Simulation summary

Task: estimate the r2SCAN result for CaFe2AsN in Cmcm.
Answer: mean atomic volume 14.4 Å³/atom

Task: estimate the PBE result for orthorhombic perovskite erbium aluminate.
Answer: mean atomic volume 10.3 Å³/atom

Q: What does r2SCAN+rVV10 give for (NH4)2RuCl6 in I4/mmm?
A: The mean atomic volume is 13.5 Å³/atom.

Task: estimate the r2SCAN result for cotunnite-type calcium hydride in Pnma, orthorhombic.
Answer: mean atomic volume 11.8 Å³/atom
Experimentally, CaH2 (Pnma) has a volume of 11.98 Å³/atom (diffraction).

Task: estimate the r2SCAN result for hexagonal TlScLi in P$\bar{6}$m2, hexagonal.
Answer: mean atomic volume 20.9 Å³/atom

Task: estimate the r2SCAN result for cubic WCuSrKO$_{6}$ in F$\bar{4}$3m, cubic.
Answer: mean atomic volume 11.9 Å³/atom

Task: estimate the PBE result for tetragonal Co$_{5}$MnTa$_{2}$B$_{2}$ in P4/mbm, tetragonal.
Answer: mean atomic volume 11.0 Å³/atom

Task: estimate the HSE06 result for tetragonal MnRb$_{2}$ClF$_{4}$ in P4/mmm, tetragonal.
Answer: mean atomic volume 25.5 Å³/atom

Q: What does r2SCAN give for triclinic Al$_{6}$Hg$_{3}$S$_{11}$ in P1, triclinic?
A: The mean atomic volume is 23.2 Å³/atom.

Q: What does r2SCAN give for triclinic BiLu$_{4}$O$_{4}$Br in P$\bar{1}$, triclinic?
A: The mean atomic volume is 18.3 Å³/atom.

Task: estimate the r2SCAN+rVV10 result for cubic Rb$_{2}$PbCl$_{6}$ (rubidium hexachloroplumbate) in Fm$\bar{3}$m, cubic.
Answer: mean atomic volume 28.9 Å³/atom
As measured, Rb2PbCl6 (Fm-3m) has a volume of 29.43 Å³/atom (diffraction).

Task: estimate the r2SCAN+rVV10 result for BaPbP2Se6 in P-1.
Answer: mean atomic volume 27.5 Å³/atom

Task: estimate the r2SCAN result for rhombohedral MgGd$_{2}$SeS$_{3}$ in R$\bar{3}$m, rhombohedral.
Answer: mean atomic volume 26.1 Å³/atom

Q: What does r2SCAN+rVV10 give for orthorhombic Nb$_{4}$CsBr$_{11}$ in Pmma, orthorhombic?
A: The mean atomic volume is 27.1 Å³/atom.
In experiments on it, the volume is 27.29 Å³/atom (diffraction).

Q: What does r2SCAN give for Li4SmHg3 in Cmcm?
A: The mean atomic volume is 20.5 Å³/atom.

Task: estimate the r2SCAN result for orthorhombic CmRhAl in Pnma, orthorhombic.
Answer: mean atomic volume 19.6 Å³/atom

Q: What does PBE give for cubic KB$_{6}$ (potassium hexaboride) in Pm$\bar{3}$m, cubic?
A: The mean atomic volume is 10.8 Å³/atom.

Task: estimate the r2SCAN result for CsRbMg2F6 in Fm-3m.
Answer: mean atomic volume 14.0 Å³/atom

Q: What does r2SCAN+rVV10 give for monoclinic Cu$_{2}$AgKTe$_{2}$ in C2/m, monoclinic?
A: The mean atomic volume is 24.1 Å³/atom.

Q: What does r2SCAN+rVV10 give for orthorhombic NbK$_{2}$ClF$_{6}$ in Fmm2, orthorhombic?
A: The mean atomic volume is 19.8 Å³/atom.

Task: estimate the r2SCAN result for tetragonal Al$_{2}$Co in I4/mmm, tetragonal.
Answer: mean atomic volume 12.8 Å³/atom

Q: What does optB86b-vdW give for Pa2Re in R-3m?
A: The mean atomic volume is 21.0 Å³/atom.

Q: What does r2SCAN give for rhombohedral La$_{3}$Sr$_{4}$Sb$_{4}$Cl$_{6}$ in R$\bar{3}$m, rhombohedral?
A: The mean atomic volume is 32.1 Å³/atom.

Task: estimate the r2SCAN+U result for triclinic Cr$_{2}$MnO$_{8}$ in P$\bar{1}$, triclinic.
Answer: mean atomic volume 13.6 Å³/atom

Task: estimate the r2SCAN+U result for KMnO2 in C2/m.
Answer: mean atomic volume 13.1 Å³/atom

Task: estimate the r2SCAN+U result for tetragonal MnCm$_{2}$O$_{4}$ in I4/mmm, tetragonal.
Answer: mean atomic volume 14.0 Å³/atom

Task: estimate the r2SCAN+D4 result for triclinic C$_{3}$H$_{7}$O$_{3}$Br in P1, triclinic.
Answer: mean atomic volume 11.1 Å³/atom

Task: estimate the r2SCAN result for orthorhombic Pd$_{2}$ThGd in Amm2, orthorhombic.
Answer: mean atomic volume 23.7 Å³/atom

Q: What does r2SCAN give for half-Heusler BiBeLi?
A: The mean atomic volume is 19.8 Å³/atom.

Task: estimate the r2SCAN result for monoclinic AlCaSi in C2/m, monoclinic.
Answer: mean atomic volume 21.6 Å³/atom

Q: What does r2SCAN give for Y3Sc2Ni5Sb5 in Imm2?
A: The mean atomic volume is 20.2 Å³/atom.

Task: estimate the r2SCAN+rVV10 result for cubic PtAcSb in P2$_{1}$3, cubic.
Answer: mean atomic volume 28.7 Å³/atom